- BeCd3S4 in P-43m, +0.5% biaxial strain in the (001) plane: BLYP+D3(BJ) (remark: without LO-TO splitting) highest Γ-point phonon frequency 481 1/cm
- tetragonal AlNbO4 in I41md: LDA orientationally averaged effective hole mass (harmonic average) 1.751 m_0
- tetragonal BeOsSn in I4mm: B3LYP calculated direct band gap 2.130 eV
- rhombohedral CdGaSbS in R3m: MVS CBM effective mass 0.21 m_0
- orthorhombic Zr4CoCu in Cmmm: HSE06 volume 18.7 Å^3/atom
- trigonal MgCd2SSe2 in P3m1: TPSS orientationally averaged effective hole mass (harmonic average) 0.544 m_0
- trigonal Pb5ZnSe2Te4 in P3m1: PBEsol (remark: without LO-TO splitting) highest Γ-point phonon frequency 183 1/cm
- rhombohedral Sc2SnSb in R-3m: HISS lowest zone-center optical phonon frequency (negative if imaginary) 109.2 1/cm
- rhombohedral MgZnSn2O6 in R3: HSE06 ρ_calc 6.198 g/cm3, mean distance to the closest neighbouring atom 2.032 Å, a 5.273 Å, c-axis length 14.13 Å, Mg-site bond length averaged over the 6 nearest neighbours 2.127 Å
- monoclinic ordered Mg0.5Cd0.5O in C2/c: OFR2 volume 11.7 Å^3/atom
- monoclinic Pb4Se2STe in Cm, +2% strain along [001], no Poisson relaxation: HISS+SOC (remark: doubtful: the k-points may have missed a band edge, or a crossing of bands) calculated direct band gap 0.866 eV
- orthorhombic Y4AsBiSb2 in Cmmm, (001) biaxial strain, ε = -1.2%: OFR2 volume 27.6 Å^3/atom
- Zn2STe in P3m1, -1.2% biaxial strain in the (11-20) plane: r²SCAN (remark: without LO-TO splitting) highest Γ-point phonon frequency 335 1/cm
- V5Ag in Cmmm: r²SCAN (remark: without LO-TO splitting) highest Γ-point phonon frequency 297 1/cm
- cubic Tl3VSe4 in I-43m, under biaxial strain of +4.5% in the (111) plane, other dimensions fixed: r²SCAN (remark: without LO-TO splitting) highest Γ-point phonon frequency 368 1/cm [expt.: unstrained Tl3VSe4 (I-43m): highest zone-centre phonon 365.9 cm⁻¹ (300 K, Raman)]
- VGeSb in I4mm, on the lattice of VGeAs: LDA lowest zone-center optical phonon frequency (negative if imaginary) 203.2 1/cm
- monoclinic Pb2O3 in P21/c: r²SCAN relative permittivity εr (electronic contribution, averaged over directions) 6.519, directionally averaged long-wavelength refractive index 2.553
- CuHf3N4 in Pm-3m: OFR2 volume 11.0 Å^3/atom
- trigonal SiC in P3m1, under biaxial strain of +3% in the (11-20) plane, other dimensions fixed: HSE06 (remark: without LO-TO splitting) highest Γ-point phonon frequency 890 1/cm [expt.: unstrained SiC (3-layer polytype, F-43m): highest zone-centre phonon 795 cm⁻¹ (Raman)]
- trigonal Nb2Ta2CN3 in P3m1: LDA (remark: doubtful: it includes the strain energy of another functional's geometry) ΔHf -1.16 eV/atom
- rhombohedral InAl4P3As2 in R3m, under 4.5 GPa pressure: GFN1-xTB (tight binding) volume 21.2 Å^3/atom
- Sn2Bi2Te5 in P-3m1: mBEEF (remark: doubtful: it includes the strain energy of another functional's geometry) ΔHf -0.22 eV/atom
- monoclinic ordered GaAs0.5Sb0.5 in Cm, +3% strain along [100], no Poisson relaxation: r²SCAN lowest zone-center optical phonon frequency (negative if imaginary) 53.02 1/cm
- trigonal MgTlO6Cl in P312: WC (remark: doubtful: it includes the strain energy of another functional's geometry) ΔHf -0.39 eV/atom
- antiperovskite Sr3PbO in Pm-3m: PBEsol volume 26.8 Å^3/atom [expt.: volume 27.32 Å³/atom (diffraction)]
- Zr2TaNbGe2 in Immm: r²SCAN a 3.842 Å, cell length b 3.895 Å, c-axis length 14.93 Å, ρ_calc 8.940 g/cm3, mean distance to the closest neighbouring atom 2.774 Å, shortest Nb nearest-neighbour distance 2.736 Å
- orthorhombic Hf2TiRu3Fe3Sn3 in Imm2, using the Hf2TiRu3Fe3Ge3 cell parameters: PBEsol lowest zone-center optical phonon frequency (negative if imaginary) 124.0 1/cm
- Y3InCu4O8 in R-3m: PBEsol G_VRH 33.85 GPa, VRH-averaged elastic modulus E 93.28 GPa, single-crystal elastic constant C11 178.9 GPa, single-crystal elastic constant C12 72.09 GPa, single-crystal elastic constant C13 99.88 GPa, single-crystal elastic constant C33 290.8 GPa
- cubic ordered Mg0.75Cd0.25S in P-43m, uniaxial strain ε = -2.25% along [001]: r²SCAN lowest zone-center optical phonon frequency (negative if imaginary) 82.46 1/cm, orientation-averaged phonon thermal conductivity at 300 K 12.28 W m-1 K-1, in-plane (⊥ c) lattice thermal conductivity at 300 K 12.32 W m-1 K-1, lattice thermal conductivity parallel to c (300 K) 12.18 W m-1 K-1, average lattice thermal conductivity of the isotopically pure crystal at 300 K 12.71 W m-1 K-1
- tetragonal ordered Mg0.8Zn0.2O in I4/mmm, (001) biaxial strain, ε = +1.2%: r²SCAN lattice strain Δd/d0 of the (001) planes -0.823 %
- hexagonal ScPo in P63/mmc: WC (remark: doubtful) Fermi-surface average of vF 2.247 10⁵ m/s
- tetragonal Rh2PdZn3 in P4/mmm, (100) biaxial strain, ε = +0.5%: PET-OMat-S (machine-learned potential) strain energy per atom 0.398 meV/atom, average in-plane stress (tensile positive) 0.937 GPa